HSE06 predicts that the (11-20) surface plane of Na2SrO2 (sodium strontium oxide) in P-3m1 (9.4 Å thick layer) has a surface energy per unit area of 0.9 J/m². DD-RSH-CAM predicts that Ba2MgMoO6 in Fm-3m has a calculated largest Eg near the Fermi energy of 4.374 eV and a calculated E_LUMO − E_HOMO of 4.374 eV. Experiment gives it a band gap of 2.7 eV (powder, diffuse reflectance). BEEF-vdW predicts that Mg7ZnO8 in Cm has a calculated largest Eg near the Fermi energy of 3.156 eV and a calculated E_LUMO − E_HOMO of 3.156 eV. HSE06 gives the (110) surface plane of Ru-Cu-Zn compound RuCuZn2 in Fm-3m (8.3 Å thick layer) (remark: doubtful: the average over energy may be far from the value at the Fermi level itself, and can even change the other way) a density of states within about 0.2 eV of the Fermi energy of 0.243 states/eV per atom. SevenNet-l3i5 (machine-learned potential) predicts that YAgOSe in R-3m has a compression modulus of 83 GPa. rev-vdW-DF2 gives a Rh_Pt center in 1T-PtSe2 in P-3m1 (1-in-9 replacement) a substitutional energy of -0.3 eV. LDA gives a neutral Al_i center in In2Ga3Al2Sb7 (indium gallium aluminum antimonide) in Imm2 (28 atoms per supercell, pure elements as reference) (remark: doubtful: it includes the strain energy of another functional's geometry) a formation energy E_f of 1.9 eV. r²SCAN predicts that the (100) surface plane of Co-Pt-Cu compound CoPtCu2 in I-4m2 (5.5 Å thick layer) has an E_vac − EF of 4.8 eV. LDA predicts that UMn4P2 (uranium manganese phosphide) in P42/mnm (remark: without LO-TO splitting) has a top zone-centre optical mode of 448 cm^-1. r²SCAN gives Y4CS2 in Cmmm a cell volume per atom of 23 Å³ per atom. HSE06+D3(BJ) gives BS2 in P21/c a calculated largest Eg near the Fermi energy of 3.207 eV and a calculated E_LUMO − E_HOMO of 3.207 eV. r²SCAN gives Fe2Ti3O8 (iron titanium oxide) in C2/m a magnetic moment per atom of 0.6 Bohr magnetons per atom.